PET-OMat-S (machine-learned potential) gives In2Ga3Al3N8 (Pm) (-2% biaxial strain in the (001) plane) a volume per atom of 12.0 Å^3/atom.
optB88-vdW predicts that Sr2HfSnO6 (C2/m) has a volume per atom of 13.8 Å^3/atom.
PET-OMat-S (machine-learned potential) predicts that Au2Mn (No. 139) has a volume per atom of 16.9 Å^3/atom.
In the lab, unstrained KF (Fm-3m) shows a volume of 19.11 Å³/atom (diffraction). MACE-MPA-0 (machine-learned potential) predicts that KF (Fm-3m) (+1.6% biaxial strain in the (001) plane) has a volume per atom of 20.4 Å^3/atom.